BaSrGaGe [Amm2] was studied in DFT-LDA, where its formation energy equals -0.57 eV per atom. Ba2InO3F [P4/nmm] (biaxially strained by -2% in the (001) plane) was studied in DFT (PBEsol), where its static dielectric constant equals 21.2. Co2NiSi3P6 [C2] ((010)-plane biaxial strain: +2.4%, cell clamped out of plane) was studied in r2SCAN meta-GGA, where its lowest optical phonon at the zone centre (negative if imaginary) equals 82.30 cm⁻¹. Within r2SCAN meta-GGA, beta-SbO2 [C2/c] is found to have a lowest optical phonon at the zone centre (negative if imaginary) of 88.73 cm⁻¹, a mean lattice thermal conductivity at 300 K of 10.82 W/(m K) and a mean lattice thermal conductivity at 300 K with a single isotope of each element of 10.86 W/(m K). zincblende cadmium(II) telluride (uniaxial [001] strain of +3%) was studied in RS-DDH, where its calculated smallest direct gap equals 1.216 eV. As measured, unstrained CdTe (sphalerite, F-43m) has a band gap of 1.5 eV (at Γ). Within HSE12s+SOC, 1T-PtSe2 [P-3m1] (+0.5% uniaxial strain along [11-20]) is found to have a density of states within about 0.2 eV of the Fermi level of 0.082 states/eV per atom. TaAu2 [I4/mmm] was studied in PET-OMAD-S (machine-learned potential) (remark: without LO-TO splitting), where its highest zone-center phonon equals 159 cm⁻¹. Within r²SCAN-L, LiSr2NS [P4/mmm] is found to have a calculated band gap of 0.46 eV. Within PET-OMat-S (machine-learned potential), LiCu2P2 [I4/mmm] is found to have a formation energy of -0.33 eV per atom. Within SCAN, VCu3 [Pm-3m] (cell parameters taken from VIr3) is found to have a density of states within about 0.2 eV of the Fermi level of 0.597 states/eV per atom, a mean Fermi velocity of 3.620 10⁵ m/s, a spin polarisation near the Fermi level of 8.16 % and a largest spin moment on one atom of 2.385 μB. Within r2SCAN meta-GGA, TiRuNiZn [Pmmm] (cell parameters taken from ScRuNiZn) is found to have a calculated band gap of 0.00 eV. Within HSE06 hybrid DFT, BaCu2O4 [I41/a] is found to have a calculated smallest direct gap of 2.264 eV. Within MS2, Au2Al2STeSe2 [C2] (remark: doubtful: it includes the strain energy of another functional's geometry) is found to have a formation energy of -0.46 eV per atom. Li3H2F [P-3m1] was studied in PBEsol+D3(BJ), where its mean electronic relative permittivity equals 3.263, its long-wavelength refractive index (mean over directions) equals 1.806 and its birefringence (extraordinary less ordinary index) equals -0.105. RuCu7 [Fm-3m] was studied in HSE06 hybrid DFT (remark: doubtful: it includes the strain energy of another functional's geometry), where its formation energy equals 0.18 eV per atom. wolframite indium orthotantalate (biaxially strained by +1% in the (001) plane) was studied in revTPSS, where its calculated smallest direct gap equals 3.969 eV. Within HSE06 hybrid DFT, CaRh3SiGe [P-6m2] is found to have an elastic constant C33 of 343.2 GPa, an elastic constant C44 of 92.87 GPa, a Poisson's ratio (Hill average) of 0.264, a longitudinal speed of sound in a polycrystal of 6.089 km/s, a transverse speed of sound in a polycrystal of 3.446 km/s and an elastic Debye temperature of 448.3 K. Ba2BiNbO6 [C2/m] (uniaxial [001] strain of +1.6%) was studied in revM06, where its calculated smallest direct gap equals 4.906 eV. As measured, Ba2BiNbO6 (double perovskite, R-3) has a smallest direct gap of 3.24 eV (film, UV-vis transmission and reflection). Within PET-OMat-S (machine-learned potential), Sr3Cu2AgAs3 [R32] is found to have a bulk modulus of 53 GPa. Pd2Cu3 [C2/m] was studied in r2SCAN meta-GGA, where its volume equals 12.9 Å³ per atom. Nb5MoC3N3 [P3m1] was studied in r2SCAN meta-GGA, where its calculated band gap equals 0.00 eV. Within PET-OMAD-S (machine-learned potential), CaMgSc4In6 [C2/m] is found to have a bulk modulus of 57 GPa. NbV3C4 [Pmmm] was studied in DFT (PBEsol), where its volume equals 9.4 Å³ per atom. Within PET-OMAD-S (machine-learned potential), LaPdZnSi2 [I-4m2] (cell parameters taken from LaPdZnGe2) (remark: without LO-TO splitting) is found to have a highest zone-center phonon of 343 cm⁻¹. Within r2SCAN meta-GGA, AuNi3 [Pm-3m] (on the lattice of AuCu3) (remark: without LO-TO splitting) is found to have a highest zone-center phonon of 205 cm⁻¹. Within SevenNet-0 (machine-learned potential), PbCdSn2Se4 [Pmmm] (+1.12% shear strain between [100] and [010]) is found to have a lowest optical phonon at the zone centre (negative if imaginary) of -56.99 cm⁻¹. Ba2AuCu [Amm2] was studied in DFT (PBEsol), where its density of states within about 0.2 eV of the Fermi level equals 0.730 states/eV per atom, its mean Fermi velocity equals 4.250 10⁵ m/s, its shear modulus (Hill average) equals 12.47 GPa, its Young's modulus (Hill average) equals 32.37 GPa, its Drude plasma energy (mean over directions) equals 3.632 eV and its resistivity times mean free path, ρλ (mean over directions) equals 18.00 10⁻¹⁶ Ω m². Pb6S5Se [P-3m1] was studied in DFT (PBEsol), where its lowest optical phonon at the zone centre (negative if imaginary) equals 29.04 cm⁻¹. D022 TaAl3 [I4/mmm] was studied in r²SCAN-L, where its density of states within about 0.4 eV of the Fermi level equals 0.177 states/eV per atom. Mg2CdZn2Se5 [R3m] (biaxially strained by +0.5% in the (0001) plane) was studied in DFT (PBEsol), where its calculated band gap equals 1.09 eV. Ca4Ir2InGaN2 [I4/mmm] was studied in r2SCAN meta-GGA, where its formation energy equals -0.65 eV per atom. Within HSE06+D3(BJ), HfSSe [P3m1] is found to have a volume of 22.2 Å³ per atom.